DFT results

PET-OMAD-S (machine-learned potential) predicts that InSc2YN4 in Pmm2 (-1% biaxial strain in the (001) plane) has a strain energy of 3.005 meV per atom and a mean in-plane stress σ∥ (positive = tensile) of -3.968 GPa.

MS2 predicts that In2PSb in P3m1 (at 1 GPa) has an electronic DOS in a window of about ±0.2 eV centered on the Fermi energy of 0.027 states/eV per atom.

PBE+D3(BJ) predicts that Sb3InS3Se3 in R3m has a crystallographic density Dx of 5.495 g/cc, an avg. NN distance rNN of 2.736 Å, an a-axis lattice constant of 3.943 Å, a c of 54.74 Å and a ⟨dNN⟩ (Sb site, 6-fold coordination) of 2.824 Å.

DFT (PBEsol) gives CoKF3 in P4/mmm (-3% uniaxial strain along [100]) an electronic DOS in a window of about ±0.4 eV centered on the Fermi energy of 0.672 states/eV per atom, a largest local spin magnetic moment μ_spin of 2.630 μB, a strain energy of 3.740 meV per atom and a uniaxial stress (+ tensile, − compressive) of -3.182 GPa. Measurements on unstrained CoKF3 (P4/mmm) find an ordered moment of 3.33 μB (powder, for Co, neutron diffraction).

PET-OMat-S (machine-learned potential) predicts that HgAsSe2 in R-3m (remark: without LO-TO splitting) has a highest optical phonon frequency at Γ of 180 cm-1.

r2SCAN meta-GGA gives GaScGeSiO7 in P1 (-3% biaxial strain in the (001) plane, other dimensions held) an orientationally averaged effective hole mass (harmonic average) of 1.692 m0, a strain energy of 23.71 meV per atom and a mean in-plane stress σ∥ (positive = tensile) of -11.78 GPa.

DFT (PBEsol) predicts that Co3Nb3Ge2Si in P-62m (remark: doubtful) has a magnetic moment of 0.2 μB/atom.

DFT (PBEsol) predicts that PbNa2O2 in P212121 has an incompressibility of 29 GPa.

DFT (PBE) predicts that NbTaNa2O6 in R-3 (remark: doubtful) has an orientationally averaged effective hole mass (harmonic average) of 3.500 m0.

MACE-MPA-0 (machine-learned potential) predicts that Cs2AuSbI6 in P4/mmm has a C44 of 5.37 GPa, a Poisson's ratio from the Hill-averaged bulk and shear moduli of 0.299, a polycrystalline longitudinal sound velocity of 2.257 km/s, a polycrystalline transverse sound velocity of 1.209 km/s and a ΘD (elastic) of 112.7 K.

DFT (PBE) predicts that Ga2Co in P4/mmm has an electronic DOS in a window of about ±0.2 eV centered on the Fermi energy of 0.448 states/eV per atom, a ⟨vF⟩ of 5.059 10⁵ m/s, a G_VRH of 55.72 GPa, an isotropic Young's modulus in the Voigt–Reuss–Hill (VRH) scheme of 144.0 GPa, a C11 of 195.0 GPa and a C12 of 44.79 GPa.

DFT (PBEsol) gives ordered Sn1.5Ge0.5C in I-4m2 (remark: doubtful: it includes the strain energy of another functional's geometry) a ΔHf of 0.7 eV/atom.

DFT (PBEsol) gives Sc2O3 in R-3c (+2% uniaxial strain along [0001]) (remark: without LO-TO splitting) a highest optical phonon frequency at Γ of 634 cm-1. Experiment gives unstrained Sc2O3 (Ia-3) a highest zone-centre phonon of 669 cm⁻¹ (powder, Raman).

PET-OMat-S (machine-learned potential) predicts that Zr2FeNaO6 in Amm2 (remark: not the ground state) has an atomic volume of 14 Å³/atom.

HSE06@PBE gives a sheet of Bi2Se3 an E_vac − E_CBM of 4.8 eV.

PET-OMat-S (machine-learned potential) gives NiPd2Pt in Pmm2 a ΔHf of 0.0 eV/atom.

DFT (PBE) predicts that Al2Fe3Ba3 in P63/mmc has a magnetic moment of 0.0 μB/atom.

DFT (PBE) predicts that Zn2Cd3MgO6 in Cm (+1.6% biaxial strain in the (001) plane, other dimensions held) has an avg. NN distance rNN of 2.087 Å, a minimum first-shell coordination distance d_min of Zn of 1.992 Å and a d_max from Zn to its first coordination shell of 2.065 Å.

rev-vdW-DF2 predicts that ordered NiCl1.5Br0.5 in C2/m (+3% biaxial strain in the (001) plane, other dimensions held) has an avg. NN distance rNN of 2.440 Å, a minimum first-shell coordination distance d_min of Ni of 2.418 Å and a d_max from Ni to its first coordination shell of 2.536 Å.

PET-OMAD-S (machine-learned potential) predicts that Al2Ga3Sb4As in R3m has a minimum optical phonon frequency ω_min at the Γ point (imaginary modes negative) of 33.37 cm-1.

HSE03 predicts that Al2InScN4 in P3m1 (at 1.5 GPa) has a calculated direct band gap of 2.518 eV.

PET-MAD-S 1.6 (machine-learned potential) predicts that SnGe3Si12 in R3m (+0.75% biaxial strain in the (0001) plane) has a strain energy of 1.330 meV per atom and a mean in-plane stress σ∥ (positive = tensile) of 1.312 GPa.

DFT-LDA gives NiCoW4 in R-3m an electronic DOS in a window of about ±0.2 eV centered on the Fermi energy of 1.265 states/eV per atom and a largest local spin magnetic moment μ_spin of 0.000 μB.

DFT (PBE) gives SnCu2F6 in P-31m a crystallographic density Dx of 4.932 g/cc, an avg. NN distance rNN of 2.115 Å, an a-axis lattice constant of 5.322 Å, a c of 4.938 Å and a ⟨dNN⟩ (Cu site, 6-fold coordination) of 2.199 Å.